Simulation summary

Mg3Hg2Te5 (space group R3m, rhombohedral)
functional: PET-MAD-S 1.6 (machine-learned potential)
remark: without LO-TO splitting
highest phonon wavenumber at q = 0 (without LO–TO splitting): 278 cm^-1

Hf2Ge (space group I4/mcm, tetragonal), (001)-plane biaxial strain: -3%, cell clamped out of plane
functional: r2SCAN
remark: without LO-TO splitting
highest phonon wavenumber at q = 0 (without LO–TO splitting): 270 cm^-1

Al2LaPtGa (space group I4mm, tetragonal)
functional: PBEsol
remark: without LO-TO splitting
highest phonon wavenumber at q = 0 (without LO–TO splitting): 330 cm^-1

AuGeBi (space group P3m1, trigonal)
functional: PBEsol
remark: without LO-TO splitting
highest phonon wavenumber at q = 0 (without LO–TO splitting): 165 cm^-1

vanadium disilicide (space group Fddd, orthorhombic), -1.5% equibiaxial strain in (100)
functional: HSE06
remark: without LO-TO splitting
highest phonon wavenumber at q = 0 (without LO–TO splitting): 528 cm^-1

Cu2Ag3 (space group Immm, orthorhombic), constrained to the Au2Ag3 lattice
functional: SevenNet-l3i5 (machine-learned potential)
remark: without LO-TO splitting
highest phonon wavenumber at q = 0 (without LO–TO splitting): 124 cm^-1

HgZn3S3Se (space group R3m, rhombohedral)
functional: PBEsol
remark: without LO-TO splitting
highest phonon wavenumber at q = 0 (without LO–TO splitting): 301 cm^-1

TaHf2S2Se4 (space group P3m1, trigonal)
functional: rVV10
remark: without LO-TO splitting
highest phonon wavenumber at q = 0 (without LO–TO splitting): 314 cm^-1

wurtzite aluminum antimonide, -0.75% equibiaxial strain in (0001)
functional: PBEsol
remark: without LO-TO splitting
highest phonon wavenumber at q = 0 (without LO–TO splitting): 322 cm^-1
expt.: unstrained AlSb (F-43m): highest zone-centre phonon 319 cm⁻¹ (infrared reststrahlen reflectivity)

silicon dioxide (space group P21/c, monoclinic), -2.4% equibiaxial strain in (001)
functional: r2SCAN+D3(BJ)-ATM
remark: without LO-TO splitting
highest phonon wavenumber at q = 0 (without LO–TO splitting): 1210 cm^-1
expt.: unstrained SiO2 (rutile (stishovite), P42/mnm): highest zone-centre phonon 967 cm⁻¹ (Raman scattering)

CaPdGa2Si (space group I4mm)
functional: PBEsol
remark: without LO-TO splitting
highest phonon wavenumber at q = 0 (without LO–TO splitting): 343 cm^-1

Ba3As2Bi (space group P-62m, hexagonal)
functional: PBEsol
remark: without LO-TO splitting
highest phonon wavenumber at q = 0 (without LO–TO splitting): 185 cm^-1